First-principles data

Task: estimate the r²SCAN result for Na2SeO4 (Cmcm) (+1.5% uniaxial strain along [010], other dimensions held).
Answer: calculated band gap 4.18 eV

Task: estimate the HSE06 result for Bi3Hg4Rb (P4/mmm, #123) (remark: doubtful).
Answer: density of states within about 0.2 eV of the Fermi level 0.305 states/eV per atom

Task: estimate the PBEsol result for rock-salt rubidium fluoride (Fm-3m, #225) (+2% uniaxial strain along [110]).
Answer: volume 22.2 Å³ per atom
Experiment gives unstrained RbF (Fm-3m) a volume of 22.43 Å³/atom (diffraction).

Q: What does SevenNet-0 (machine-learned potential) give for Sn2CdPbSe4 (I4/mmm, #139)?
A: The volume is 27.2 Å³ per atom.

Q: What does SevenNet-0 (machine-learned potential) give for MnIrCoAl (P42/mmc)?
A: The volume is 12.9 Å³ per atom.

Q: What does MACE-MPA-0 (machine-learned potential) give for PtYSiGe (Cmcm, #63)?
A: The energy relative to the C2/m order is -43.55 meV/atom.

Q: What does HSE06+D3 give for GaInO3 (Cmc21, #36)?
A: The lattice constant a is 3.249 Å, the lattice constant b is 15.17 Å, the lattice constant c is 5.155 Å, the density is 6.081 g/cm³, the mean distance to the nearest neighbour is 1.905 Å and the shortest distance from In to its first shell of neighbours is 2.111 Å.

Task: estimate the HSE06+D3 result for C2ClNO (P-1, #2) (at 1 GPa).
Answer: calculated smallest direct gap 4.986 eV

Q: What does PBEsol give for CoPt2Pd (P4/mmm)?
A: The net magnetic moment is 0.73 μB per atom.

Task: estimate the PBEsol result for HfGe7N8O4 (Imm2, #44).
Answer: volume 13.7 Å³ per atom

Q: What does PBEsol give for GaBN2 (P-4m2, #115) (+1% uniaxial strain along [110])?
A: The volume is 8.4 Å³ per atom.

Q: What does PET-OMat-S (machine-learned potential) give for CuBaSeF (P4/nmm, #129)?
A: The volume is 21.0 Å³ per atom.

Task: estimate the PBEsol result for NiPt2Mn3Fe2 (Pmm2, #25) (+3% biaxial strain in the (001) plane, other dimensions held) (remark: doubtful).
Answer: energy relative to the unstrained cell 27.88 meV/atom

Task: estimate the PBEsol result for ScAuO2 (R-3m, #166).
Answer: bulk modulus 150 GPa

Q: What does GAM give for InAl2Fe3Co6 (Immm, #71)?
A: The density of states within about 0.4 eV of the Fermi level is 0.568 states/eV per atom, the spin polarisation near the Fermi level is -33.88 % and the largest spin moment on one atom is 2.921 μB.

Task: estimate the PET-OMAD-S (machine-learned potential) result for HgAu2SiSeTe3 (P1, #1).
Answer: shear modulus (Hill average) 7.15 GPa, Young's modulus (Hill average) 19.37 GPa, Poisson's ratio (Hill average) 0.355, longitudinal speed of sound in a polycrystal 2.024 km/s, transverse speed of sound in a polycrystal 0.959 km/s and elastic Debye temperature 104.6 K

Q: What does r²SCAN+D3(BJ) give for SnTaHfSe6 (Cm, #8) (at 4.5 GPa)?
A: The density of states within about 0.2 eV of the Fermi level is 0.216 states/eV per atom.

Q: What does HSEsol give for Ru3Ni3GeSi5 (P4mm)?
A: The density of states within about 0.4 eV of the Fermi level is 0.280 states/eV per atom.

Task: estimate the PBEsol result for CuZnCa2Ba2 (Amm2, #38).
Answer: formation energy -0.08 eV per atom

Q: What does r²SCAN+D3(BJ) give for Bi3Se4 (R-3m, #166) (+2% uniaxial strain along [0001], other dimensions held)?
A: The mean distance to the nearest neighbour is 2.906 Å, the shortest distance from Se to its first shell of neighbours is 2.852 Å and the longest distance from Se to its first shell of neighbours is 3.186 Å.

Q: What does HSE06 give for CuNiNa2As2 (P-6m2, #187)?
A: The calculated band gap is 0.00 eV.

Q: What does SCAN give for Pd3TiSiGe (P-6m2, #187)?
A: The calculated band gap is 0.00 eV.

Q: What does HSE06 give for CoNiGe (I4mm, #107) (remark: doubtful: it relaxed to a cell whose proportions differ from the given one's by over 8%)?
A: The volume is 12.4 Å³ per atom.

Q: What does PBEsol give for NiCoPt2Ge2 (P-4m2, #115) (on the lattice of Pt2NiPdGe2)?
A: The mean distance to the nearest neighbour is 2.429 Å and the mean distance from the Co site to its 12 nearest neighbours is 2.647 Å.

Q: What does B3PW91 give for CuS2O7 (P-1)?
A: The net magnetic moment is 0.10 μB per atom.

Q: What does EAM (force field) give for Al5Co (P4/mmm, #123)?
A: The elastic constant C44 is 38.94 GPa, the Poisson's ratio (Hill average) is 0.319, the longitudinal speed of sound in a polycrystal is 6.087 km/s, the transverse speed of sound in a polycrystal is 3.137 km/s and the elastic Debye temperature is 418.1 K.

Task: estimate the evGW0@PBEsol result for a 2D form of Ge2Bi2S5.
Answer: calculated band gap 1.04 eV

Task: estimate the SCAN result for PtNb (P2/m, #10).
Answer: formation energy -0.88 eV per atom

Q: What does LDA give for C14H9I (Pnma, #62) (at 1.5 GPa) (remark: doubtful)?
A: The hole mass (harmonic mean over directions) is 2.384 m_e.

Q: What does PBEsol give for a 2D form of zinc chloride (+0.75% biaxial strain in its plane)?
A: The mean distance to the nearest neighbour is 2.451 Å, the height between the outermost atoms is 2.704 Å, the shortest distance from Cl to its first shell of neighbours is 2.451 Å and the longest distance from Cl to its first shell of neighbours is 2.451 Å.

Task: estimate the SevenNet-0 (machine-learned potential) result for germanium dioxide (C2/m, #12).
Answer: volume 22.2 Å³ per atom
When GeO2 (P42/mnm) is measured, the volume is 9.26 Å³/atom (diffraction).

Q: What does PET-MAD-S 1.6 (machine-learned potential) give for HfSr2Se4 (I4/mmm, #139) (remark: without LO-TO splitting)?
A: The highest zone-center phonon frequency is 242 cm⁻¹.